Computed values

| Formula | Symmetry | System | Theory | Remark | Result | experiment |
|---|---|---|---|---|---|---|
| Ge4S6Si | Cc | - | r2SCAN+rVV10 | - | bulk modulus K 19 GPa | - |
| P4Sr3 | Fdd2 | - | r²SCAN | - | volume 26.1 Å³ per atom | volume = 25.90 Å³/atom (diffraction) |
| B2Co3Gd | P6/mmm | - | r²SCAN | the magnetic order is undecided | max. atomic moment 7.05 Bohr magnetons; saturation magnetic polarisation Js 0.00 T; modulus of the electron spin polarization P(EF) 0.00 % | net moment = 1.09 μB/atom (extrapolated to 0 K and infinite field, at 4.2 K, by magnetometry, on a polycrystal) |
| CNY4 | Imma | - | r²SCAN | - | formation energy per atom -0.82 eV/atom | - |
| Mg4O5V | R-3m | temperature: 300 | Boltzmann equation in PET-OMat, on a structure that the potential relaxed and DFT didn't | without scattering by spins | κph,b (300 K, MLIP + BTE) 22.75 W/mK; c-axis lattice thermal conductivity at 300 K from the Boltzmann transport equation with a machine-learned potential 15.64 W/mK | - |
| Al5Sb3Te3 | Cm | (13-1) surface | r²SCAN | - | surface formation energy 0.59 J/m^2 | - |
| InSnS3 | P-31m | - | r2SCAN+rVV10 | - | ρ_calc 4.46 g/cc; E_compound − E_competing phases 156 meV per atom; cohesive energy of the solid 3.56 eV/atom | - |
| Pd13Te2 | C2/m | (131) surface | r²SCAN | - | surface formation energy 1.19 J/m^2 | - |
| In6O12W | R-3 | - | HSE | - | static relative permittivity 41.0 | - |
| Ba2Bi2CsO7 | I4/mmm | - | r²SCAN | - | volume 17.5 Å³ per atom | - |
| Al2SnTi5 | I4/mmm | - | r²SCAN | - | rms Fermi velocity 2.57 10⁵ m/s; plasma energy along the a direction 2.89 eV; plasma frequency ωp along b 2.89 eV; c-axis plasma energy ħω_p 2.08 eV | - |
| AlSbTeZn | R3m | - | a fit to the RPA's screening (on r2SCAN's bands) | - | range-separation parameter of the model dielectric function 1.15 Å⁻¹ | - |
| BaC2O6Zn | R-3 | - | r2SCANh | - | net magnetization 0.00 μB/atom | - |
| AgHgLu2 | Fm-3m | - | GGA-PBEsol | - | bulk modulus K 84 GPa | - |
| LiNi2O4 | Imma | temperature: 300 | Boltzmann equation in PET-OMat, on a structure that the potential relaxed and DFT didn't | without scattering by spins | κph,b (300 K, MLIP + BTE) 18.34 W/mK; c-axis lattice thermal conductivity at 300 K from the Boltzmann transport equation with a machine-learned potential 14.64 W/mK | - |
| BaO6SrWZn | F-43m | - | r²SCAN | - | volume 13.0 Å³ per atom | - |